Calculated properties

Crystal  Symmetry  Case  Theory  Mean atomic volume [A^3/atom]  lab value
RbAu2PSe4  I222  +0.75% biaxial strain in the (001) plane  r²SCAN  30  -
TiFe3Al2  P4/mmm, #123  biaxially strained by -1.2% in the (001) plane  GGA-PBEsol  12  -
coesite (SiO2)  C2/c, #15  biaxially strained by +1.6% in the (010) plane  GGA-PBEsol  12  unstrained SiO2 (C2/c): volume = 11.38 Å³/atom (diffraction)
CaCu2Al  R-3m, #166  -  HSE  20  -
SbNiF6  R-3, #148  at 6 GPa  TM  12  -
PdSnF6  R-3m, #166  -  r2SCANh  13  -
BaPd3Ge  I4mm, #107  -  PET-MAD-S 1.6 (machine-learned potential)  21  -
C6H8I4Hg2N2  P-1, #2  at 4 GPa  r2SCAN+D4  15  -